| compound | symmetry | method | result | measured |
|---|---|---|---|---|
| MgRuSb | P4/nmm | DFT-r2SCAN | absorption of a small sphere in water (400 to 700 nm) 14 μm²/μm³; absorption of a small sphere in water (700 to 1350 nm) 6.0 μm²/μm³ | - |
| Au2PtZn6 | Fmmm | DFT-r2SCAN | nearest neighbours (Zn–Zn) 2.65 Å; nearest neighbours (Au–Zn) 2.67 Å; nearest neighbours (Pt–Zn) 2.69 Å | - |
| GeKPrSe4 | P21 | r2SCAN+rVV10 | volume 29 Å³/atom | volume = 29.20 Å³/atom (298 K, diffraction) |
| Ba5ClCo5O13 | C2/m | r2SCAN+U | hole mass (along b) 9.5 m_e; hole mass (along a) 18 m_e | - |
| CaCrF7Sr | Pnma | r2SCAN+U | other spins edge below the valence band top 2.04 eV; other spins edge above the conduction band bottom 0.86 eV | - |
| Al3GaPt2Sc2 | Cm | DFT-r2SCAN | colour CIELAB (L*) 78; colour CIELAB (a*) 0.00; colour CIELAB (b*) 6; colour CIELAB (C*) 6 | - |
| Ba2MgFe2B2P4O18 | P1 | r2SCAN+U | Curie Weiss temperature -4.0 K | - |
| Al2HfMo2 | P4/mbm | DFT-r2SCAN | unscreened plasma energy of free electrons 2.27 eV; least unscreened plasma energy over polarisations 2.02 eV; lowest plasmon 19.64 eV; sunlight absorbed by an opaque piece 51 %; daylight through a 10 nm film 22 %; width of hyperbolic range 0.00 eV | - |